[DFT (PBE)] ordered Sn0.125Ge0.125Si0.75 [P-42m], under uniaxial strain of +1.5% in the [110] direction: lowest optical phonon at the zone centre (negative if imaginary) = 84.53 cm⁻¹
[DFT (PBEsol)] BaCd3S4 [Pm-3m] (remark: doubtful: it includes the strain energy of another functional's geometry): formation energy = -0.71 eV per atom
[PET-OMat-S (machine-learned potential)] cubic GaN: bulk modulus = 165 GPa; vs measured: GaN (hexagonal, P63mc): bulk modulus = 193 GPa (isotropic Voigt average from measured single-crystal stiffnesses)
[PET-MAD-S 1.6 (machine-learned potential)] diamond-cubic Si [Fd-3m], 8 GPa: bulk modulus = 125 GPa; vs measured: Si (Fd-3m) at ambient pressure: bulk modulus = 97.7 GPa
[HSE06@PBE] BAlP2 [P-4m2], +4.5% shear strain between [110] and [001]: calculated band gap = 1.18 eV
[SevenNet-l3i5 (machine-learned potential)] S4 Ta3 [P63/m]: formation energy = -1.05 eV per atom
[DFT (PBE)] ordered Cd0.25Zn0.75O [Cm], biaxial ε∥ = +2.25%, (001) plane: calculated smallest direct gap = 0.264 eV; vs measured: Cd0.25Zn0.75O (alloy, P63mc): band gap = 2.46 eV (film, near-band-edge luminescence)
[DFT-LDA] B1 Nb1 Re1 [Fmmm] (remark: doubtful: it includes the strain energy of another functional's geometry): formation energy = -0.38 eV per atom
[DFT (PBE)] Ag1 Al1 Co1 [I4mm], under uniaxial strain of +1.6% in the [001] direction: mean Fermi velocity = 4.354 10⁵ m/s, energy relative to the unstrained cell = 0.726 meV/atom, uniaxial stress, positive in tension = 1.052 GPa
[RPBE] Mg1 O2 Pb1, two-dimensional crystal, in-plane εxx = εyy = -1.5%: energy relative to the unstrained cell = 5.196 meV/atom, mean in-plane stress, positive in tension = -1.347 N/m
[DFT (PBEsol)] ordered NiSi0.25Ge0.75 [Pm], under uniaxial strain of -1% in the [010] direction: longest distance from Si to its first shell of neighbours = 2.427 Å, mean transverse strain = 0.478 %
[DFT (PBEsol)] alpha-Zr [P63/mmc]: resistivity times mean free path, ρλ (in the basal plane) = 15.05 10⁻¹⁶ Ω m², resistivity times mean free path, ρλ (along c) = 9.365 10⁻¹⁶ Ω m²
[DFT (PBE)] rock-salt ZrC [Fm-3m]: volume = 13.0 Å³ per atom; vs measured: volume = 12.98 Å³/atom (298 K, diffraction)
[DFT (PBE)] TiVO4 [I-4m2], -0.5% uniaxial strain along [001]: volume = 11.3 Å³ per atom
[DFT (PBEsol)] As3 C1 Mo2 Nb2 [P3m1]: formation energy = -0.34 eV per atom
[DFT-LDA] In2 N4 Sc1 Y1 [Cm]: energy relative to the C2/m order = 11.47 meV/atom
[GW (G₀W₀@PBEsol)] Na3NbSe4 [I-43m]: calculated smallest direct gap = 2.419 eV
[PET-OMAD-S (machine-learned potential)] NaCl-type CdTe: volume = 26.9 Å³ per atom; vs measured: CdTe (F-43m): volume = 34.01 Å³/atom (diffraction)
[DFT (r2SCAN)] Ge3S2Se [Immm] (remark: doubtful: it includes the strain energy of another functional's geometry): formation energy = -0.14 eV per atom
[PBE+D3(BJ)] rock-salt MgTe, under uniaxial strain of -1% in the [111] direction: lattice constant a = 5.864 Å, density = 5.005 g/cm³, mean distance to the nearest neighbour = 2.932 Å, shortest distance from Te to its first shell of neighbours = 2.932 Å, longest distance from Te to its first shell of neighbours = 2.932 Å, mean transverse strain = 0.252 %; vs measured: unstrained MgTe (wurtzite, P63mc): density = 3.86 g/cm³ (calculated (X-ray) density)
[HSE06@PBE] O3 Pb1 Zr1 [P4mm]: calculated smallest direct gap = 3.690 eV
[GFN1-xTB (tight binding)] ordered Ga0.5Al0.5P [R3m], under biaxial strain of +3% in the (11-20) plane, other dimensions fixed: energy relative to the unstrained cell = 19.11 meV/atom, mean in-plane stress, positive in tension = 4.336 GPa
[DFT (PBEsol)] Cs2AgSbCl6 double perovskite, [110]–[001] shear strain: +5.4%: energy relative to the unstrained cell = 2.405 meV/atom, shear stress = 0.482 GPa
[DFT (PBEsol)] HgTiO3 [R-3c], +1% uniaxial strain along [1-100]: electron effective mass = 0.42 electron masses